## monoclinic ZrSnS3Te in P2, 2 + 2 superlattice
PBE results
calculated band gap: 0.98 eV

## stannic sulfide, two-dimensional (2D) nanosheet, two layers, turned 180°, S over S
HSEsol results
calculated band gap: 2.21 eV

## monoclinic GaAlO3 in Cm
optB86b-vdW results
remark: doubtful: it includes the strain energy of another functional's geometry
formation energy: -2.65 eV/atom

## tungsten(IV) sulfide, two-dimensional (2D) nanosheet
HSE06 results
ionization potential: 6.06 eV

## GeBi2Te4, two-dimensional (2D) nanosheet, two layers, parallel, Te over Te
PBEsol results
remark: doubtful
work function: 4.32 eV

## MnCoRu2O6 in R3, 1 + 1 superlattice
PBE results
remark: not the ground state; doubtful
formation energy: -1.01 eV/atom

## tetragonal NbW in P4/mmm, 3 + 3 superlattice
PBE results
density: 13.51 g/cm³
mean distance to the nearest neighbour: 2.794 Å
lattice constant a: 3.231 Å
lattice constant c: 9.777 Å
mean distance from W to its 8 nearest neighbours: 2.782 Å
mean distance from Nb to its 8 nearest neighbours: 2.831 Å

## orthorhombic MnPtTe2 in Pmma
PET-OMat-S (machine-learned potential) results
shear modulus (Hill average): 19.02 GPa
Young's modulus (Hill average): 52.32 GPa

## PtNiSi2 in Pmn21
LDA results
volume: 13.2 Å³/atom

## moly disulfide, two-dimensional (2D) nanosheet, two layers, turned 180°, S over a hollow
WC results
ionization potential: 5.46 eV

## tetragonal SnTiSe4 in I-4
r2SCAN+rVV10 results
hole mass (harmonic mean over directions): 0.729 m_e

## InGaSSe, sheet, two layers, turned 180°, Se over In
r2SCAN+D3(BJ) results
lattice constant a: 3.805 Å
mean distance to the nearest neighbour: 2.491 Å
height between the outermost atoms: 13.11 Å
spacing of the two layers' centres: 8.147 Å

## Pb3CdS4 in R-3m
PBE results
volume: 25.8 Å³/atom

## hexagonal ordered InAl0.5Ga0.5O3 in P-6m2, 1 + 1 superlattice
SevenNet-l3i5+D3(BJ) (machine-learned potential) results
volume: 11.4 Å³/atom

## GaPO4 in C2221
MACE-MPA-0 (machine-learned potential) results
volume: 15.5 Å³/atom
experimental value: volume = 13.89 Å³/atom (diffraction)

## WSSe, two-dimensional (2D) nanosheet
PBE+D3(BJ) results
remark: doubtful
ionization potential: 5.03 eV

## orthorhombic La2MnCoSiGe in Pmm2, 1 + 1 superlattice
BLYP results
magnetic moment: 0.10 μB/atom

## rhombohedral CoPt2Ni2 in R3m
r²SCAN results
density of states within about 0.4 eV of the Fermi level: 0.926 states/eV per atom
spin polarisation near the Fermi level: -65.27 %
largest spin moment on one atom: 1.989 μB

## hexagonal GaInO3
PBEsol results
hole mass (harmonic mean over directions): 1.570 m_e

## monoclinic InGaNAs in Pm, 1 + 1 superlattice
PBEsol results
density: 6.033 g/cm³
mean distance to the nearest neighbour: 2.157 Å
lattice constant a: 6.320 Å
lattice constant b: 3.670 Å
lattice constant c: 6.490 Å
β of the conventional cell: 90.30 °

## InGaAl2O6 in Pm, 2 + 2 superlattice
optB86b-vdW results
electron effective mass: 0.31 m_e

## zinc-blende GaN in F-43m
PBE results
hole mass (harmonic mean over directions): 0.305 m_e
experimental value: GaN (zincblende, wurtzite): hole mass = 0.6 m_e (300 K)

## B2S2Te, two-dimensional (2D) nanosheet
PBE+D3(BJ) results
lattice constant a: 3.103 Å
mean distance to the nearest neighbour: 2.050 Å
height between the outermost atoms: 6.473 Å

## V in Im-3m
PBE results
lattice constant a: 2.997 Å
density: 6.285 g/cm³
mean distance to the nearest neighbour: 2.595 Å
mean distance from V to its 8 nearest neighbours: 2.595 Å
experimental value: a = 3.024 Å (298 K, diffraction), density = 6 g/cm³ (298 K)

## InSe, sheet, two layers, turned 180°, Se over a hollow
optB86b-vdW results
ionization potential: 5.77 eV

## cubic V6NiSi in Pm-3, 1 + 1 superlattice
rSCAN results
largest spin moment on one atom: 0.358 μB

## tetragonal ordered Al0.5Ga0.5P0.5As0.5 in P-4m2, 2 + 2 superlattice
GLLB-SC results
hole mass (harmonic mean over directions): 0.260 m_e

## Si3H, two-dimensional (2D) nanosheet
PBE0@PBE results
ionization potential: 5.30 eV

## Bi2SeTe2, two-dimensional (2D) nanosheet, two layers, parallel, Te over Se
r2SCAN+D3(BJ) results
calculated smallest direct gap: 0.948 eV

## InGaN2 in Cm
PBE+D3 results
volume: 13.8 Å³/atom

## rhombohedral ordered HfTa0.5Nb0.5CN in R3m, 1 + 1 superlattice
PET-OMat-S (machine-learned potential) results
elastic constant C44: 162.1 GPa
Poisson's ratio (Hill average): 0.262
longitudinal speed of sound in a polycrystal: 6.153 km/s
transverse speed of sound in a polycrystal: 3.494 km/s
elastic Debye temperature: 510.8 K

## HfTiTaNbN4 in P2/m, 1 + 1 superlattice
r²SCAN results
formation energy: -1.55 eV/atom